Simulation summary

| Crystal | Space group | System | Method | Result | measured |
|---|---|---|---|---|---|
| Mg3Hg2Se5 | R3m, rhombohedral | cell parameters taken from Cd3Hg2Se5 | GW (G₀W₀@r2SCAN) | calculated smallest direct gap 1.206 eV | - |
| ilmenite-type NaNbO3 | R-3 | - | DFT (PBEsol) | calculated smallest direct gap 4.141 eV | NaNbO3 (Pbcm): smallest direct gap = 4.45 eV (295 K, spectroscopic ellipsometry) |
| Zn3PI3 | Pm, monoclinic | - | DD-r2SCANH | calculated smallest direct gap 3.617 eV | - |
| MgHg3ZnTe5 | R3m, rhombohedral | under 6 GPa pressure | hybrid DFT (HSE06) | calculated smallest direct gap 0.899 eV | - |
| RbLiTeCl6 | P312, trigonal | - | DFT (PBEsol) | calculated smallest direct gap 3.092 eV | - |
| SiGeCl4 | Pmn2_1, orthorhombic | - | HISS | calculated smallest direct gap 3.264 eV | - |
| SrBi2O4 | C2/m | - | optB86b-vdW | calculated smallest direct gap 1.826 eV | - |
| CaHgC4N4S4 | I-4 | - | rVV10 | calculated smallest direct gap 2.326 eV | - |
| zinc-blende ZnSe | F-43m, cubic | +2% (110) biaxial strain | hybrid DFT (HSE06) | calculated smallest direct gap 2.178 eV | unstrained ZnSe (zincblende, F-43m): band gap = 2.7 eV (298 K) |
| Mg4SnSe2Te3 | R3m | - | HISS | calculated smallest direct gap 1.838 eV; hole eff. mass (directional harmonic avg.) 0.472 m0 | - |
| LaSbO4 | C2/c, monoclinic | - | hybrid DFT (HSE06) | calculated smallest direct gap 4.476 eV | - |
| As2Se3 | P-3m1, trigonal | +2.4% biaxial strain in (0001), no Poisson relaxation | GAM | calculated smallest direct gap 0.669 eV | unstrained As2Se3 (phase not stated): smallest direct gap = 2.0 eV (single crystal, 300 K, optical absorption) |